HSE06 predicts that Mg2ZrHfS6 (space group R3) has a calculated smallest direct gap of 2.940 eV.

PBE predicts that BaPt₂Se₃ (space group P4₁2₁2, no. 92) has a mean electron effective mass of 0.97 electron masses.

SCAN gives ZnSnO3 (space group R32) (remark: doubtful: it includes the strain energy of another functional's geometry) a formation energy of -1.7 eV per atom.

PW91 predicts that B2 GaRu (space group Pm-3m, no. 221) has an elastic constant C44 of 105.1 GPa, a Poisson's ratio (Hill average) of 0.307, a longitudinal speed of sound in a polycrystal of 5.614 km/s, a transverse speed of sound in a polycrystal of 2.960 km/s and an elastic Debye temperature of 409.4 K.

PBE gives trigonal tellurium (ε_[11-20] = -2.25%, uniaxial) a volume of 34 Å³ per atom. When unstrained Te (P3221) is measured, the volume is 33.77 Å³/atom (diffraction).

PBEsol predicts that cadmium thiogallate (space group Fd-3m, no. 227) (fixed CdIn₂S₄ cell) (remark: doubtful) has a mean electronic relative permittivity of 9.460 and a long-wavelength refractive index (mean over directions) of 3.076. Measurements on unstrained CdGa2S4 (I-4) find a refractive index of 2.3 (in the basal plane). Measurements on unstrained CdGa2S4 (I-4) find an electronic permittivity of 6.2 (along c, 300 K).

HSE06 gives B₂NP (space group P-6m2, no. 187) a calculated band gap of 0.8 eV.

PBEsol gives LiInO2 (space group I41/amd) (at 10 GPa) a volume of 10 Å³ per atom.

PBE gives Al₄SbPS₃ (space group P-6m2, no. 187) a volume of 21 Å³ per atom.

MACE-MPA-0 (machine-learned potential) predicts that Ti₂Nb₃N₅ (space group R-3m, no. 166) has a bulk modulus of 293 GPa.

LDA gives La₂Y₂Si₃ (space group P-6m2, no. 187) a density of states within about 0.2 eV of the Fermi level of 0.946 states/eV per atom.

WC predicts that Fe₂PtNi (space group Pmmm, no. 47) has a net magnetic moment of 1.6 μB per atom.